First-principles data

Calculations on Ca1 In2 O4 (Cmcm, #63) with r²SCANh yield a calculated direct gap Eg,dir of 3.286 eV. In experiments on Ca1 In2 O4 (orthorhombic, Pnma), the band gap is 3.88 eV (powder, diffuse reflectance).

Calculations on Ga3 In2 P4 Sb1 (R3m, #160) (ε_biax = -1.6% in the (0001) plane) with PBE0 yield a volume per atom of 23.5 Å³/atom.

Calculations on Al4 N3 P1 (P4̄3m, #215) with vdW-DF-cx (remark: without LO-TO splitting) yield a highest phonon wavenumber at q = 0 (without LO–TO splitting) of 584 cm^-1.

Calculations on Hg2 S1 Se1 (Cmmm, #65) with PET-OMat-S (machine-learned potential) yield an enthalpy of formation of -0.14 eV per atom.

Calculations on As6 Ga5 In3 P2 (R3m, #160) ((0001) in-plane biaxial strain of +1.6%, no out-of-plane cell relaxation) with r²SCAN yield an E(ε) − E(0) of 6.083 meV per atom and an average in-plane normal stress (+ tensile, − compressive) of 2.421 GPa.

With r²SCAN, we obtain for Co1 Cu2 Ni3 Sn2 (Fmmm, #69) a calculated E_gap of 0.00 eV.

Calculations on La1 Si1 Zn3 (I4mm, #107) with PBEsol yield a minimum optical phonon frequency ω_min at the Γ point (imaginary modes negative) of 92.27 cm^-1, a 300 K lattice-scattering resistivity in the basal plane of 19.44 μΩ cm, a phonon-limited resistivity along the c axis at 300 K of 46.80 μΩ cm, an electron-phonon interaction constant lambda of 0.298 and an electronic mean free path at T = 300 K of 10.20 nm.

Calculations on F (P6₃/m, #176) (pressurized to 1 GPa) with CHGNet 0.3.0+D3(BJ) (machine-learned potential) (remark: doubtful: it relaxed to a cell whose proportions differ from the given one's by over 8%) yield a volume per atom of 12.1 Å³/atom.

With HSE06, we obtain for K1 Mg2 Rb1 Sb2 (P4mm, #99) a calculated E_gap of 1.75 eV.

Calculations on Au1 K3 O2 Rb2 Te1 (Pmm2, #25) (lattice fixed to that of Rb₂K₃AgO₂Te) with r²SCAN yield a minimum optical phonon frequency ω_min at the Γ point (imaginary modes negative) of 49.75 cm^-1, an average high-frequency dielectric constant of 3.169 and a direction-averaged n(0) of 1.780.

Calculations on Ba2PtGa (R3m) with TM yield a DOS within ~0.2 eV of EF of 1.098 states/eV per atom.

Calculations on rhombohedral Bi2Te3 (R-3m) (+1.5% uniaxial strain along [11-20]) with GFN1-xTB (tight binding) yield an E(ε) − E(0) of 0.603 meV per atom and a σ_uniaxial (tensile > 0) of 0.381 GPa.